Calculated properties

monoclinic PdNi2Se6 (C2/m) by r2SCAN+rVV10 → unscreened Drude plasma energy 4.04 eV, minimum Drude plasma frequency over polarization directions 3.76 eV, lowest plasmon energy 20.86 eV, negative of the ratio of the real to the imaginary part of the permittivity at 633 nm 0.31, percentage of solar radiation absorbed by an opaque slab 35 %, VLT (10 nm film) 20 %
orthorhombic AlLa3Se2 (Immm) by r2SCAN+rVV10 (remark: metallic, and in good metals electrons carry most of the heat) → bulk-to-shear modulus ratio 1.83, P-wave velocity V_P 4.35 km s⁻¹, transverse elastic wave velocity v_t 2.45 km s⁻¹, mean sound speed 2.72 km s⁻¹, Debye temperature T_D 262 K, minimum lattice contribution to the thermal conductivity 0.54 W m-1 K-1
K2YPuO6 (Fm-3m) by r2SCAN shifted to the HSE06 gap → photon energy at which the direct absorption coefficient reaches 10 μm⁻¹ 3.21 eV, α at 589 nm (direct transitions only) 0.00 per μm, ideal solar cell efficiency for a 0.5 μm thick absorber with direct absorption only 2.8 %
hexagonal Ni2La2AsP (P-6m2) by r2SCAN → EFG V_zz (La) -5.43 ×10²¹ V/m², η_Q(La) 0.00, abs(C_Q) for La 27.0 MHz, highest-frequency La NQR line 5.80 MHz, EFG V_zz (As) -3.39 ×10²¹ V/m², η_Q(As) 0.00
tetragonal Bi2Ca2Ba2Se (I4/mmm) by r2SCAN shifted to the HSE06 gap with spin–orbit coupling → theoretical excess of the optical onset over the energy gap 0.09 eV, photon energy at which the direct absorption coefficient reaches 10 μm⁻¹ 1.46 eV, α at 589 nm (direct transitions only) 30 per μm, ideal solar cell efficiency for a 0.5 μm thick absorber with direct absorption only 13.3 %
C16H17ClO (P-1) by r2SCAN+rVV10 shifted to the HSE06 gap → RI at 589 nm (vibration direction 35° from b) 1.60, refractive index (589 nm, 40° from c) 1.82, refractive index at 589 nm in a direction 48° from the a axis 2.04
ZrCuSn2 (P4/nmm) by r2SCAN → interband imaginary permittivity ε″ at 0.5 eV 40, interband imaginary permittivity ε″ at 0.75 eV 29, interband imaginary permittivity ε″ at 1 eV 23, interband imaginary permittivity ε″ at 1.25 eV 18, interband imaginary permittivity ε″ at 1.5 eV 24, interband imaginary permittivity ε″ at 2 eV 25
triclinic C10H18Cl4CoN2O2 (P-1) by r2SCAN+rVV10 shifted to the HSE06 gap → photon energy at which the direct absorption coefficient reaches 1 μm⁻¹ 4.59 eV, theoretical excess of the optical onset over the energy gap 0.01 eV, photon energy at which the direct absorption coefficient reaches 10 μm⁻¹ 6.45 eV, α at 589 nm (direct transitions only) 0.00 per μm, ideal solar cell efficiency for a 0.5 μm thick absorber with direct absorption only 0.0 %
monoclinic V2CuBaNa2O8 (C2/c) by r2SCAN → stiffness coefficient c11 119 GPa, stiffness coefficient c12 56.3 GPa, stiffness coefficient c13 41.1 GPa, stiffness coefficient c22 106 GPa, stiffness coefficient c23 47.6 GPa, stiffness coefficient c33 147 GPa
monoclinic RaMnP2O8 (C2/m) by r2SCAN+U → ⟨μ_spin(Mn)⟩ including induced moments 3 Bohr magnetons
orthorhombic Cd4SeS3 (Pmn21) by HSE06 → theoretical band gap 2.04 eV
fergusonite yttrium orthoniobate by HSE06 → theoretical smallest direct band-gap energy E_g,dir 5.38 eV, theoretical band gap in the presence of spin-orbit coupling 5.24 eV; vs measured: band gap = 4.1 eV, band gap = 4.1 eV (powder, absorption edge and luminescence excitation)